Formula & Space group & Case & Functional & Remark & Result & lab value \\
\hline
Al₂Au₂Ba & P4/nmm & at 2 gigapascals & LDA & - & density of states within about 0.2 eV of the Fermi energy 0.608 states/eV per atom & - \\
Zn₇S₅SeTe & R3m & uniaxially strained by +0.5% along [0001] & r2SCAN & - & average volume per atom 21.3 Å³/atom & - \\
lacunar spinel GaV₄S₈ & F4̄3m & -0.75% equibiaxial strain in (001) & PET-OMAD-S (machine-learned potential) & - & average volume per atom 16.4 Å³/atom & unstrained GaV4S8 (F-43m): volume 17.34 Å³/atom (diffraction) \\
CuNi₄Pt₃ & I4/mmm & - & r2SCAN & doubtful & incompressibility 222 GPa & - \\
Ti₂W₃Ta₃ & Immm & at 4 gigapascals & HSE06 & - & average volume per atom 16.5 Å³/atom & - \\
Zr₃Mg₅ & I4/mmm & - & PBEsol & - & density of states within about 0.2 eV of the Fermi energy 1.001 states/eV per atom & - \\
AgSr₂O₂Cl & R3̄m & - & PBEsol & without LO-TO splitting & highest phonon wavenumber at q = 0 (without LO–TO splitting) 548 cm-1 & - \\
CoRuW & P6₃/mmc & - & PET-OMat-S (machine-learned potential) & - & ΔHf -0.04 eV/atom & - \\